Calculated properties

PtNi2Si4 (R-3m) by r2SCAN+rVV10 -> calculated band gap 0.0 eV
SrPd2P2 (P4/mmm) by HSE03+SOC -> calculated band gap 0.0 eV; vs experiment: SrPd2P2 (I4/mmm): band gap 0 eV (a metal, no gap)
Hf2VNbN4 (P3m1), cell parameters taken from Hf2TaNbN4 by r²SCAN -> calculated band gap 0.0 eV
ZrIr2In (I4/mmm) by HSE06 -> calculated band gap 0.0 eV
LaFeC (P4/nmm) by r²SCAN -> calculated band gap 0.0 eV
Si2SSe3 (C2), cell parameters taken from Ge2SSe3 by LDA -> calculated band gap 2.1 eV
HgZn2CdSSe3 (Cm) by DD-RSH-CAM -> calculated band gap 1.6 eV
VTiSiC3 (P3m1), sheared by +3.6% between the [11-20] and [1-100] axes by PBEsol+DMFT -> calculated band gap 0.0 eV
RbYS2 (P63/mmc), +1.5% biaxial strain in the (10-10) plane by r2SCAN50+SOC -> calculated band gap 5.8 eV; vs experiment: RbYS2 (R-3m): band gap 4.04 eV (doped, band edge in photoluminescence excitation)
ScTaP2 (R-3m) by HSE06 -> calculated band gap 0.0 eV
BaAl2SiSe6 (P1), under biaxial strain of -1.2% in the (010) plane by SCAN -> calculated band gap 2.8 eV
BaIrNiCu (R3m), under biaxial strain of +1.6% in the (0001) plane by HSE06 -> calculated band gap 0.0 eV
Sr2ScAuO6 (Fm-3m) by LDA -> calculated band gap 1.5 eV
BiTeF (P63mc) by DD-PBE0 -> calculated band gap 1.8 eV
CdZnSeTe (Pmm2), under biaxial strain of +3% in the (001) plane by Hartree-Fock -> calculated band gap 7.3 eV
CsAlTe2 (I4/mcm) by PBEsol -> calculated band gap 1.8 eV
HfIn2Al (I-4m2) by HISS -> calculated band gap 0.0 eV
AgSnGaF6 (P312) by HSE06 -> calculated band gap 4.2 eV
calcium nitride fluoride (R-3m) by HSE06 -> calculated band gap 3.0 eV
stannite Cu2HgSiTe4 (I-42m), +1.6% uniaxial strain along [100], other dimensions held by HSE06 -> calculated band gap 0.8 eV
Al3InSi2S2 (C2) by LDA -> calculated band gap 1.2 eV
SrZn2P2 (P-3m1) by HSE06@PBE -> calculated band gap 1.5 eV; vs experiment: optical gap 1.7 eV (an indirect gap, at an unstated temperature, from a diffuse-reflectance Tauc plot, on a powder)
Li3H3I2ClBr3 (Cm) by DD-r2SCANH+SOC -> calculated band gap 6.6 eV
Li2YO6I (R-3), 16 GPa by HSE12+SOC -> calculated band gap 6.1 eV